At the WC level, Ni<sub>2</sub>Pd in Immm, orthorhombic (+1.5% [001] uniaxial strain) shows a density of states within about 0.2 eV of the Fermi energy of 1.728 states/eV per atom, an avg. Fermi velocity v<sub>F</sub> of 2.262 10⁵ m/s, a DOS spin polarization near E<sub>F</sub> of -82.75 % and a highest spin moment of any atom of 0.773 Bohr magnetons.

At the PET-MAD-S 1.6 (machine-learned potential) level, AlAs<sub>2</sub>In<sub>3</sub>Sb<sub>2</sub> in R3m, rhombohedral shows a lowest q = 0 optical phonon frequency ν<sub>opt</sub> (minus sign if imaginary) of 31.43 1/cm.

At the DFT-PBE level, FeNi<sub>6</sub>V in Fm-3m, cubic (remark: doubtful) shows a density of states within about 0.2 eV of the Fermi energy of 0.684 states/eV per atom and a DOS spin polarization near E<sub>F</sub> of 10.12 %.

According to WC, orthorhombic titanium tungsten niobium carbide TiW2NbC4 in Pmm2 has an E<sub>f</sub> of -0.21 eV atom⁻¹.

According to r²SCAN+rVV10, AlB<sub>5</sub>N<sub>5</sub>P in Cm, monoclinic has a calculated energy band gap of 0.00 eV.

At the DFT-PBE level, BaCdOSe in Cmcm, orthorhombic shows an E<sub>f</sub> of -1.54 eV atom⁻¹.

According to DFT-PBE, YSc6AlN8 in C2/m has a volume per atom of 11.6 Å³/atom.

At the DFT-PBE level, Ga2Al in I4/mmm shows a density of states within about 0.2 eV of the Fermi energy of 0.377 states/eV per atom.

According to MACE-MPA-0 (machine-learned potential), CeC<sub>3</sub>O<sub>6</sub>H<sub>3</sub> in R3m, rhombohedral (+1% (0001) biaxial strain) has a total energy per atom referenced to zero strain of 0.825 meV/atom and an average in-plane normal stress (+ tensile, − compressive) of 1.221 GPa.

At the PET-OMat-S+D3(BJ) (machine-learned potential) level, BST50 in Fm-3m, cubic (+0.5% (110) biaxial strain) shows a total energy per atom referenced to zero strain of 0.708 meV/atom and an average in-plane normal stress (+ tensile, − compressive) of 1.793 GPa.

According to DFT (r2SCAN), AlN in Fm-3m (-2% biaxial strain in the (001) plane) has a calculated min. direct gap of 6.178 eV. Measurements on AlN (F-43m) find a smallest direct gap of 5.93 eV (film, spectroscopic ellipsometry).

At the hybrid DFT (HSE06) level, Ca<sub>3</sub>S<sub>4</sub>Zn in Pm-3m, cubic shows a calculated energy band gap of 0.33 eV.

According to DFT (LDA), ordered ZrBr<sub>2.5</sub>Cl<sub>1.5</sub> in P1, triclinic (+2.4% (010) biaxial strain) has a total energy per atom referenced to zero strain of 3.559 meV/atom and an average in-plane normal stress (+ tensile, − compressive) of 0.775 GPa.

At the DFT-PBEsol level, magnesium oxide in P6<sub>3</sub>/mmc, hexagonal shows a density of 1.867 g/cm^3, a ⟨d<sub>NN</sub>⟩ of 1.894 angstrom, a lattice constant a of 3.280 angstrom and a minimum Mg–neighbor distance d<sub>min</sub> of 1.894 angstrom. When MgO (Fm-3m) is measured, the density is 3.581 g/cm³.

At the r²SCAN+rVV10 level, C<sub>7</sub>GeSi<sub>6</sub>Sn<sub>2</sub> in P3m1, trigonal (+2.4% biaxial strain in (0001), no Poisson relaxation) shows a density of states within about 0.4 eV of the Fermi energy of 0.085 states/eV per atom.

According to DFT-PBE, F<sub>4</sub>MnNi in Cmmm, orthorhombic (remark: not the ground state) has a highest spin moment of any atom of 4.420 Bohr magnetons.

According to SevenNet-0 (machine-learned potential), ordered Ga<sub>0.5</sub>Al<sub>0.5</sub>N in P3m1, trigonal has a polycrystalline shear modulus in the Voigt-Reuss-Hill approximation of 97.13 GPa, a Young's modulus E in the Hill approximation of 249.0 GPa, an elastic tensor component C<sub>11</sub> of 332.9 GPa, an elastic tensor component C<sub>12</sub> of 144.8 GPa, an elastic tensor component C<sub>13</sub> of 105.2 GPa and an elastic tensor component C<sub>33</sub> of 338.4 GPa.

According to optB88-vdW, Al<sub>3</sub>NiPt in P3m1, trigonal (-1% (11-20) biaxial strain) has a density of states within about 0.2 eV of the Fermi energy of 0.208 states/eV per atom.

At the DFT-PBEsol level, an isolated sheet of ordered In<sub>0.5</sub>Ga<sub>0.5</sub>S (cell parameters taken from InGaSe<sub>2</sub>) shows a calculated min. direct gap of 1.358 eV.

At the DFT (r2SCAN) level, GaO<sub>6</sub>OsSr<sub>2</sub> in Fm-3m, cubic (remark: not the ground state) shows a net magnetic moment μ of 0.30 Bohr magnetons per atom.

At the MACE-MPA-0 (machine-learned potential) level, CaMgO<sub>3</sub>Zn in P3m1, trigonal (remark: without LO-TO splitting) shows a highest optical phonon frequency at Γ of 547 1/cm.

At the SevenNet-0 (machine-learned potential) level, SnO2 in P6222 shows an E − E(C2221) of 33.34 meV/atom.

According to PET-OMat-S (machine-learned potential), B-tantalum pentoxide in C2/c, monoclinic has a volume per atom of 12.4 Å³/atom. Experiment gives Ta2O5 (Pmmm) a volume of 12.73 Å³/atom (diffraction).

At the PET-MAD-S 1.6 (machine-learned potential) level, ordered Si<sub>0.5</sub>Ge<sub>0.25</sub>Sn<sub>0.25</sub> in P-4m2, tetragonal (remark: without LO-TO splitting) shows a highest optical phonon frequency at Γ of 377 1/cm.

At the DFT-PBEsol level, Ga<sub>3</sub>Hf<sub>3</sub>Ti<sub>2</sub> in P6<sub>3</sub>/mcm, hexagonal shows a volume per atom of 17.7 Å³/atom.

At the PW91 level, C<sub>2</sub>TeZn<sub>5</sub> in P-62m, hexagonal shows a calculated energy band gap of 0.00 eV.

According to DFT (LDA), B2 CoAl in Pm-3m (at 6 GPa) has a volume per atom of 10.6 Å³/atom.

According to hybrid DFT (HSE06), La2CoTiO6 in Fm-3m (remark: not the ground state) has a net magnetic moment μ of 0.30 Bohr magnetons per atom.

According to PET-OMat-S+D3(BJ) (machine-learned potential), SSeSn in P6<sub>3</sub>mc, hexagonal (+1.5% (0001) biaxial strain) has a volume per atom of 24.6 Å³/atom.

At the SevenNet-0+D3(BJ) (machine-learned potential) level, BiKO<sub>6</sub>Sn<sub>2</sub> in Amm2, orthorhombic (uniaxial strain ∥ [010]: +2%, transverse dimensions constant) shows a total energy per atom referenced to zero strain of 3.721 meV/atom and an axial stress under uniaxial loading (tensile positive) of 4.232 GPa.

At the optB86b-vdW level, Cd<sub>4</sub>Mg<sub>3</sub>SeTe<sub>6</sub> in Cm, monoclinic (+1% (001) biaxial strain) shows a calculated min. direct gap of 1.235 eV.

At the hybrid DFT (HSE06) level, SbScSe<sub>2</sub>Te in R3m, rhombohedral shows a calculated energy band gap of 0.77 eV.